| crystal | symmetry | case | theory | remark | atomic volume [Å^3/atom] | expt. |
|---|---|---|---|---|---|---|
| orthorhombic iodine | - | - | LDA | - | 35 | volume 41.15 Å³/atom (100 K, diffraction) |
| cadmium tin oxide CdSnO2 | Pmn21, #31 | -0.75% strain applied along the [010] axis | rev-vdW-DF2 | - | 16 | - |
| ScZr2In3 | Cmmm | - | r2SCAN | - | 22 | - |
| Sn3NbS2Se6 | P2/m, #10 | -1% strain applied along the [001] axis | rev-vdW-DF2 | - | 25 | - |
| Zr4Pd5In | P4/mmm | +2% uniaxial strain along [110] | HISS | - | 19 | - |
| strontium hafnium titanium selenide Sr2HfTiSe6 | P4mm, #99 | - | PBEsol | - | 26 | - |
| Li2TeF6 | P312 | - | r2SCAN | - | 12 | - |
| potassium ruthenium bismuth oxide KRuBi2O6 | R3, #146 | - | PET-OMat-S (machine-learned potential) | - | 16 | - |
| Ti3Nb2C4 | C2/m | -3.6% biaxial strain in the (010) plane | PBEsol | - | 11 | - |
| tungsten manganese boride WMn2B4 | Immm, #71 | biaxial ε_∥ = +1.5%, (010) plane | r2SCAN | doubtful | 9 | - |
| Hf2Zr5C3N4 | R3m | at 8 GPa | PBEsol | - | 12 | - |
| Sc4SeTe2 | R-3m, #166 | biaxial ε_∥ = +0.5%, (11-20) plane | PBEsol | - | 24 | - |